K2RbBiI6 in Fm-3m / TASK / calculated E_g^dir: 3.951 eV
Mn3Fe4Ni in C2/m / RPBE (remark: doubtful) / net spin moment: 1.63 μ_B/atom
Rb4CuMnF8 in I4/mcm / r²SCAN / maximum local spin moment: 4.620 μ_B
Pb2HfTiO6 in R3m / PBEsol / formation energy: -2.47 eV/atom
SiC in P63/mmc / revTPSS / near-Fermi-level density of states (DOS, window half-width ≈ 0.2 eV): 0.105 states/eV per atom / ΔE relative to the ZB phase: 681.8 meV per atom
CdZn2In2O6 in R3m, +1.6% biaxial strain parallel to (11-20) / PBEsol / unit-cell parameter c: 43.76 angstrom / density: 6.280 g/cm^3 / average nearest-neighbor distance ⟨d_NN⟩: 2.051 angstrom / d_min(In–first shell): 1.993 angstrom / first-shell In bond distance (max.): 2.285 angstrom / ε_zz (z normal to the (11-20) plane): -1.726 %
TaNbN2 in P3m1 / WC / near-Fermi-level density of states (DOS, window half-width ≈ 0.2 eV): 0.252 states/eV per atom / avg. Fermi velocity v_F: 3.218 10⁵ m/s
CsKSnCl6 in F-43m, uniaxial [001] strain of -1.6% / PBE / average volume per atom: 32.1 Å^3/atom
lanthanum tantalate in Cmc2_1, +1.5% biaxial strain parallel to (001) / PBE (remark: doubtful) / m_h* (harmonic average over directions): 2.946 m0
sodium orthostannate in P-1, uniaxial [001] strain of -4.5% / PET-MAD-S 1.6 (machine-learned potential) / average volume per atom: 14.6 Å^3/atom [observed: unstrained Na4SnO4 (P-1): volume 15.05 Å³/atom (293 K, diffraction)]
ZnGaS2Cl in P2/m / PBE (remark: without LO-TO splitting) / highest-frequency Γ mode without LO–TO splitting: 374 cm⁻¹
SrCaTi2O6 in I-42m, +1% uniaxial strain along [110] / r²SCAN / calculated VBM–CBM gap: 2.53 eV
GaVC2 in P6_3mc / RPBE (remark: doubtful: it includes the strain energy of another functional's geometry) / formation energy: 0.36 eV/atom
InGa2AlP4 in Cm / LDA / formation energy: -0.39 eV/atom
BaAl2SnO6 in R32 / HSE06@PBE / calculated E_g^dir: 1.822 eV
B6N5Sb in Cm / PBEsol (remark: doubtful) / near-Fermi-level density of states (DOS, window half-width ≈ 0.4 eV): 0.141 states/eV per atom
ordered Ba0.5Sr0.5Au5 in P6/mmm, uniaxial [0001] strain of -1.6% / PBEsol / average volume per atom: 21.0 Å^3/atom
ordered In0.8Ga0.2N in R-3m / PET-MAD-S 1.6 (machine-learned potential) / formation energy: 0.03 eV/atom
Zr3N2O3 in Cmc21 / WC / formation energy: -2.86 eV/atom
WMoC in Pnc2, uniaxial [100] strain of +1% / RPBE / near-Fermi-level density of states (DOS, window half-width ≈ 0.4 eV): 0.531 states/eV per atom
ordered In0.5Ga0.5Se in R3m, (0001)-plane biaxial strain: +3%, cell clamped out of plane / r2SCAN+D3(BJ) / calculated VBM–CBM gap: 0.33 eV
t-hafnium oxide, +1.5% biaxial strain parallel to (110) / GW (G0W0 from LDA) / calculated VBM–CBM gap: 6.46 eV [observed: unstrained HfO2 (phase not stated): band gap 5.68 eV]
hcp cobalt / SevenNet-0 (machine-learned potential) / average volume per atom: 10.8 Å^3/atom [observed: volume 11.07 Å³/atom (diffraction)]
WGeSi in I4mm, 12 GPa / r²SCAN (remark: without LO-TO splitting) / highest-frequency Γ mode without LO–TO splitting: 402 cm⁻¹
NiPdSi2 in P2_1, 12 GPa / PBEsol / first-shell Ni bond distance (max.): 2.738 angstrom / dilatation ΔV/V: -5.633 %
CaHfNi2C2 in P-4m2 / LDA / elastic stiffness c33: 214.0 GPa / elastic stiffness c44: 34.37 GPa
Ba2SnZrO6 in P4/mmm / rigid-ion Morse (force field) / elastic stiffness c44: 89.40 GPa
MoSSe, free-standing 2D crystal, under an in-plane biaxial strain of +1.2% / GFN1-xTB (tight binding) / E_strain: 2.858 meV per atom / avg. in-plane σ_2D (tension > 0): 1.174 N/m
NbTa2Si6 in C222 / MACE-MPA-0 (machine-learned potential) / shear modulus (VRH average): 154.3 GPa / E_Hill: 383.0 GPa
Sn3Se5S, free-standing 2D crystal / revTPSS / electron band mass: 0.33 m0
HfZrO4 in Pc, -1% biaxial strain in the (001) plane / r²SCAN / calculated VBM–CBM gap: 4.57 eV
diamond (carbon), +1% biaxial strain parallel to (111) / PBEsol / length of lattice vector a: 3.579 angstrom / density: 3.480 g/cm^3 / average nearest-neighbor distance ⟨d_NN⟩: 1.540 angstrom / d_min(C–first shell): 1.540 angstrom / first-shell C bond distance (max.): 1.553 angstrom / ε_zz (z normal to the (111) plane): -0.108 % [observed: C (diamond, Fd-3m): a = 3.567 Å (298 K, recovered after high-pressure laser heating, powder XRD); unstrained C (cubic, Fd-3m): density 3.51 g/cm³]